DFT results

compound; symmetry; system; functional; remark; volume [Å³ per atom]; measured
GaBiS; C2/m; -; r2SCAN+D3(BJ); -; 27.1; -
MgY₂Ir₂; Immm, #71; external pressure of 1.5 GPa; PBEsol; -; 20.1; -
ZnSeF; C2, #5; ε_biax = +2.4% in the (001) plane; MACE-MPA-0+D3(BJ) (machine-learned potential); -; 20.8; -
AgTlSnClF₅; P1, #1; -; r2SCAN; -; 20.1; -
Ti₃Si₄C₇; R3m, #160; -; PET-OMat-S (machine-learned potential); -; 11.7; -
Ta₂Cu; I4/mcm, #140; -; r2SCAN+rVV10; -; 15.7; -
L21 NbFe₂Al; -; ε_biax = -2% in the (110) plane; LC-ωPBE; -; 11.8; -
Y₃Sc₂In₂N₇; I4/mmm, #139; -; HSE12s; -; 13.0; -
MgScNO; P4/mmm, #123; -; WC; -; 10.6; -
Cu5As; Cmmm; -; PBEsol; -; 12.1; -
BaCa₂S₃; Immm, #71; -; PBEsol; -; 26.6; -
Ag6In; C2/m; -; MACE-MPA-0 (machine-learned potential); -; 18.6; -
Ir₂CuZn; P4mm, #99; -; PBEsol; -; 13.3; -
ZrPd₃Au₂; Cmmm, #65; ε_biax = -1% in the (001) plane; OFR2; -; 16.1; -
Al₄GaNPAs₃; Cm, #8; -; r2SCAN+SOC; -; 19.5; -
CsCP; R3m, #160; -; LAK; -; 40.4; -
HfCoGe; P4/nmm, #129; -; r2SCAN+rVV10; -; 15.0; -
CoZnSn₂O₆; R3, #146; -; SevenNet-l3i5 (machine-learned potential); -; 11.9; -
CoIn₂; I4/mcm, #140; -; HSE06; doubtful; 19.0; CoIn2 (Fddd): volume 18.46 Å³/atom (diffraction)
ZnTlAlSe3Te; P1; -1.5% biaxial strain in the (001) plane; PBEsol; -; 26.6; -
Ag₆SbAsO₈; P23, #195; -; PBEsol; -; 14.6; -
ScPdAu; I4mm, #107; -; r2SCAN+SOC; -; 17.5; -
Cd₆SeSTe₄; C2, #5; -; HSE06; -; 28.9; -
Ir₆SiGe; I4̄2m, #121; uniaxially strained by +2.25% along [001]; PET-MAD-S 1.6 (machine-learned potential); -; 14.1; -